Calculated properties

Tl3Ce2YS6 in C2/m
functional: r2SCAN+rVV10 shifted to the HSE06 gap
refractive index along the a axis at 589 nm: 2.44
RI at 589 nm (along b): 2.44
refractive index along c* at a wavelength of 589 nm: 2.46

Tl3ScNp2Te6 in C2/m
functional: r2SCAN+rVV10
ΔE to next VB (same spin): 0.34 eV

PtTe in Cmcm
functional: DFT-r2SCAN
bulk modulus B0: 95 GPa

GaPTeS3 in P1
functional: r2SCAN+rVV10
energy separation between the two highest valence bands: 0.84 eV

TlPdH2F8 in P-1
functional: r2SCAN+rVV10
magnetization M: 0.0 μB/atom

TiTa2Nb2B6 in Cmmm
functional: DFT-r2SCAN
ρλ product along the least favorable axis: 19.0 ×10⁻¹⁶ Ω m²

Y3IrO6 in R-3
functional: DFT-r2SCAN
me* (∥ ab): 4.1 m_0
effective electron mass in the c direction: 7.6 m_0

Sr2MgIn8 in P4/mmm
functional: DFT-r2SCAN
single-crystal elastic constant C11: 62.7 GPa
single-crystal elastic constant C12: 15.8 GPa
single-crystal elastic constant C13: 30.3 GPa
single-crystal elastic constant C33: 57.5 GPa
single-crystal elastic constant C44: 26.1 GPa
single-crystal elastic constant C66: 14.4 GPa

Ba2Sb in I4/mmm, 121Sb Mössbauer parameters
functional: r2SCAN+rVV10
δIS (Sb, rel. to InSb): 1.21 mm/s
nuclear quadrupole coupling constant of antimony: 1.20 mm/s
EFG tensor eigenvalue Vzz for Sb: -2.74 ×10²¹ V/m²
asymmetry parameter η of the Sb EFG tensor: 0.00

lanthanum antimonide in P4/mmm
functional: r2SCAN+rVV10
G-modulus: 14.9 GPa
modulus of elasticity in tension: 41.4 GPa
Poisson ratio: 0.39
crystallographic density Dx: 7.22 g/cm^3
bulk modulus B: 62.6 GPa
AU: 28
lab value: LaSb (Fm-3m): bulk modulus = 71.5 GPa (powder, high-pressure X-ray diffraction)

BaN4 in P-1
functional: DFT-r2SCAN
average volume per atom: 17 Å3/atom

Sr4As2Te in Fd-3m
functional: r2SCAN+rVV10
EFG tensor eigenvalue Vzz for Sr: -2.23 ×10²¹ V/m²
asymmetry parameter η of the Sr EFG tensor: 0.00
magnitude of the Sr quadrupole coupling constant: 16.5 MHz
highest NQR transition frequency for Sr: 2.74 MHz
EFG tensor eigenvalue Vzz for As: -4.11 ×10²¹ V/m²
asymmetry parameter η of the As EFG tensor: 0.00

Sr2CoScPO3 in P4/nmm
functional: DFT-r2SCAN
slope of ln(magnetic moment) vs. ln(volume): 0.71
bulk modulus B: 104 GPa

Ta2CrRh in P4/mmm
functional: DFT-r2SCAN
Ta 5d orbital occupancy per atom: 3.8
tantalum 5d band centre (filled states only, Fermi level at zero): -3.00 eV
Cr 3d orbital occupancy per atom: 5.3
chromium 3d band centre (filled states only, Fermi level at zero): -1.91 eV
Rh 4d orbital occupancy per atom: 8.2
rhodium 4d band centre (filled states only, Fermi level at zero): -3.75 eV

CuAu4 in C2/m
functional: DFT-r2SCAN
EFG tensor eigenvalue Vzz for Cu: -0.55 ×10²¹ V/m²
asymmetry parameter η of the Cu EFG tensor: 0.35
magnitude of the Cu quadrupole coupling constant: 2.93 MHz
highest NQR transition frequency for Cu: 1.50 MHz

LaNi4Pt in Cmmm
functional: DFT-r2SCAN
ρλ product along the least favorable axis: 14.6 ×10⁻¹⁶ Ω m²
transport spin polarization Pt: 5 %

Y9Al5S21 in R3
functional: DFT-r2SCAN
G-modulus: 37.5 GPa
modulus of elasticity in tension: 94.8 GPa
Poisson ratio: 0.26
crystallographic density Dx: 3.63 g/cm^3
bulk modulus B: 66.4 GPa
AU: 0.09

Rb2FeSe3 in Cmcm
functional: r2SCAN+rVV10
formation enthalpy: -0.9 eV per atom

La8RuRh5 in I-4
functional: DFT-r2SCAN
La 5d orbital occupancy per atom: 2.1
lanthanum 5d band centre (filled states only, Fermi level at zero): -2.05 eV
La 4f orbital occupancy per atom: 0.2
lanthanum 4f band centre (filled states only, Fermi level at zero): -1.81 eV
Ru 4d orbital occupancy per atom: 7.5
ruthenium 4d band centre (filled states only, Fermi level at zero): -1.62 eV

B11 ZrAg in P4/nmm
functional: DFT-r2SCAN
remark: metallic, and in good metals electrons carry most of the heat
electronic thermal conductivity LσT at room temperature (Wiedemann–Franz): 46 W/m·K
Pugh's ratio B/G: 2.67
longitudinal wave speed cL: 4.29 km s⁻¹
shear sound velocity: 2.15 km s⁻¹
mean sound speed: 2.41 km s⁻¹
ΘD: 263 K
theoretical minimum κL: 0.64 W/m·K

C7H11ClN2O2S in P-1
functional: r2SCAN+rVV10
average Bader volume of C: 8.3 Å³
average Bader volume of H: 5.5 Å³
average Bader volume of O: 14.2 Å³
average Bader volume of N: 13.5 Å³
average Bader volume of S: 25.3 Å³
average Bader volume of Cl: 34.8 Å³

ZrIrGe in Pnma
functional: DFT-r2SCAN
ε2^inter(3 eV): 16
ε2^inter(5 eV): 12

Ag7VF12 in R-3
functional: DFT-r2SCAN
electron effective mass mn* (density of states): 11 m_0
effective density of states in the conduction band at room temperature: 9.4e+20 cm⁻³
gap to the next-higher conduction band in the same spin channel: 0.00 eV
separation between the spin-up and spin-down conduction band minima: 0.49 eV
hole effective mass mh*: 3.2 m_0
mdh*: 5.4 m_0

GaAl2Te3 in C2/m
functional: DFT-HSE06
computed direct band gap: 2.02 eV
computed Eg (with SOC): 1.91 eV
computed smallest direct gap including spin–orbit coupling (SOC): 1.96 eV

Hf2AlBi3 in P-4m2
functional: DFT-r2SCAN
ρλ product along the least favorable axis: 66.2 ×10⁻¹⁶ Ω m²

LiAgGeO3 in Pnma
functional: r2SCAN shifted to the HSE06 gap
computed energy difference ΔE (absorption onset minus band gap): 1.11 eV
direct-transition absorption onset at α = 10 × 10⁴ cm⁻¹: 4.53 eV
α_dir(589 nm): 0.00 per μm
ideal solar cell efficiency η (thickness L = 0.5 μm, direct absorption): 0.8 %

C8H20Br4N2Pb in P21/c
functional: r2SCAN+rVV10
mdh*: 1.1 m_0
valence band effective density of states Nv at room temperature: 2.9e+19 cm⁻³
energy separation between the two highest valence bands: 0.66 eV

InGa2Sb3 in Cc
functional: r2SCAN+rVV10
In 5s orbital occupancy per atom: 1.1
band center ε_5s − E_VBM of occupied In states: -6.02 eV
In 5p orbital occupancy per atom: 1.9
Ga 4s orbital occupancy per atom: 1.2
band center ε_4s − E_VBM of occupied Ga states: -7.01 eV
Ga 4p orbital occupancy per atom: 2.0

PrNi5 in P6/mmm
functional: DFT-r2SCAN
mean net atomic charge of Pr from Bader analysis: 1.52 e
mean net atomic charge of Ni from Bader analysis: -0.30 e

CuCrSnTe4 in Imma
functional: r2SCAN+rVV10
single-crystal elastic constant C11: 87.2 GPa
single-crystal elastic constant C12: 41.2 GPa
single-crystal elastic constant C13: 43.4 GPa
single-crystal elastic constant C22: 88.5 GPa
single-crystal elastic constant C23: 47.3 GPa
single-crystal elastic constant C33: 87.1 GPa

AgAuGa in P-6m2
functional: DFT-r2SCAN
density of states at the Fermi level: 0.30 per eV per atom

Pt3Si in C2/m
functional: DFT-r2SCAN
remark: metallic, and in good metals electrons carry most of the heat
electronic thermal conductivity LσT at room temperature (Wiedemann–Franz): 26 W/m·K
Pugh's ratio B/G: 3.48
longitudinal wave speed cL: 4.21 km s⁻¹
shear sound velocity: 1.92 km s⁻¹
mean sound speed: 2.16 km s⁻¹
ΘD: 262 K
theoretical minimum κL: 0.74 W/m·K